Ag2MgF8 [I422]; PBEsol; computed E_g: 1.2 eV
Sr3CaO12 [C2], +3.6% shear strain between [010] and [001]; HSE06; computed E_g: 4.5 eV
InPd6Cr [P4/mmm], +1.5% uniaxial strain along [100], other dimensions held; GAM; computed E_g: 0.0 eV
Al2Li3La [P6/mmm], -0.5% uniaxial strain along [11-20]; sX-LDA; computed E_g: 0.0 eV
quartz (SiO2) [P3_121]; rev-vdW-DF2; computed E_g: 6.2 eV [observed: band gap = 9.0 eV (quartz, approximate)]
Ni8CoFe2 [C2/m]; PBEsol; computed E_g: 0.0 eV
HCl [Pnma], at 1.5 GPa; DD-RSH-CAM; computed E_g: 9.4 eV
SiSb [R3m]; r2SCAN+D3(BJ); computed E_g: 0.3 eV
Al3BAs3Sb [Amm2], -2% uniaxial strain along [001]; r2SCAN; computed E_g: 1.0 eV
delta-GaSe [P6_3mc]; LDA; computed E_g: 0.8 eV [observed: GaSe (P63mc): band gap = 2.3 eV (film, 3 layers, 77 K, scanning tunnelling spectroscopy)]
Al5NPAs3 [Imm2], on the lattice of Ga5NPAs3; HSE06; computed E_g: 1.6 eV
SbAs [Pmma], Pmma order with 33% unlike pairs; HSE12s; computed E_g: 0.0 eV [observed: SbAs (R3m): band gap = 0 eV (metallic, no gap)]
Ag2SrBaO8 [P1]; GW (G0W0 from r2SCAN); computed E_g: 2.1 eV
wurtzite-stannite SnHgAg2Se4, -1% uniaxial strain along [001]; SOGGA; computed E_g: 0.0 eV
LaTaN2O [Fmmm], -0.75% biaxial strain in the (001) plane; PBE0; computed E_g: 2.3 eV [observed: unstrained LaTaN2O (C2/m): band gap = 1.99 eV (powder, diffuse reflectance)]
CdHg3PbSe5 [Imm2]; HSE06; computed E_g: 0.8 eV
TiZr3Sb4 [P-6m2], P-6m2 order with 0% unlike pairs; HSE06; computed E_g: 0.0 eV
SnCdK2I6 [R3]; r2SCAN; computed E_g: 1.5 eV
Rh5Nb [Cmmm], -0.8% biaxial strain in the (010) plane; r2SCAN; computed E_g: 0.0 eV
AlInSe3 [Cmc2_1], +3% biaxial strain in the (010) plane; HSE06+D3; computed E_g: 1.7 eV
Pb6Se5S [P-62m]; HSE06; computed E_g: 0.2 eV
AgCrTe4 [P2/m]; PBEsol; computed E_g: 0.0 eV
Ga3Co4Mg [P4/mmm]; HSE06; computed E_g: 0.0 eV
ZnS2C2Te6F6 [R-3]; TASK; computed E_g: 0.3 eV